Calculated properties

## Y$_4$C$_3$Br$_4$ (space group P$\bar{1}$)
r2SCAN+D4 results
net moment: 0.00 μB/atom

## RuSi (space group F$\bar{4}$3m)
r2SCAN+rVV10 results
theoretical band gap: 0.39 eV
experimental value: RuSi (P213): band gap 0.31 eV (activated resistivity)

## LaNdAl$_2$O$_6$ (space group R32), temperature: 300
Boltzmann equation in r2SCAN results
mean lattice thermal conductivity in r2SCAN at 300 K: 6.9 W/(m K)
lattice thermal conductivity in its worst direction at 300 K by the Boltzmann equation in r2SCAN: 6.21 W/(m K)
ratio of the best direction's lattice thermal conductivity to the worst's at 300 K by the Boltzmann equation in r2SCAN: 1.35
mean width of the phonons, as a share of their frequency, at 300 K by the Boltzmann equation in r2SCAN: 2.31 %
share of the lattice thermal conductivity that is tunnelling between modes at 300 K by the Boltzmann equation in r2SCAN: 10.39 %

## garnet-type Li$_3$Sm$_3$Te$_2$O$_{12}$
the Hubbard-I limit (on PBEsol, with multiplets scaled to measurement) results
f ion's valence in the Hubbard-I limit: 3
energy to bring an electron from the filled bands into the f shell, in the Hubbard-I limit: 4.4 eV

## MnNi$_4$Al$_2$Si (space group R$\bar{3}$m)
Meep, on r2SCAN results
contrast of the mask's dense lines: 96.7 %
mask's difference in best focus between two pitches: 5.6 nm

## Be$_5$ZnAs$_2$Se$_3$ (space group Imm2)
ensemble Monte Carlo (on r2SCAN's valleys corrected by HSE06) results
remark: with couplings borrowed from higher states, still rising where the simulation ends
maximum drift velocity of electrons: 0.57 10⁷ cm/s

## MgRuSe4 (space group P21/c)
r2SCAN results
shear modulus: 57 GPa
Young's modulus: 142 GPa

## VFe$_3$ (space group Fm$\bar{3}$m), (110) slab
r2SCAN results
work function: 4.80 eV

## Li$_7$V$_2$O$_6$F$_3$ (space group Cmcm)
r2SCAN+U results
energy of formation: -2.69 eV/atom

## CaCo2Si2 (space group I4/mmm)
PBEsol results
net moment: 0.00 μB/atom

## P2O5 (space group P321)
r2SCAN results
net moment: 0.00 μB/atom

## Ba$_6$Sn$_2$NH (space group Fm$\bar{3}$m)
r2SCAN results
shear modulus: 23 GPa
Young's modulus: 55 GPa

## TeO$_2$ (space group Ima2)
HSE06 results
remark: without LO-TO splitting
top optical phonon: 823 cm-1
experimental value: TeO2 (P43212): highest zone-centre phonon 786 cm⁻¹ (single crystal, 85 K, Raman scattering)

## Ge$_2$W$_2$Mo$_3$N$_4$Te$_6$S$_2$ (space group P3)
HSE06 results
theoretical least direct gap: 1.55 eV
theoretical band gap with spin-orbit coupling: 1.36 eV
density: 6.82 g/cm³
energy above competing phases: 10 meV/atom

## Sc4TiO8 (space group Amm2)
r2SCAN results
volume: 12.9 Å³/atom

## calcite-type AlBO$_3$
HSE06 results
theoretical band gap: 7.96 eV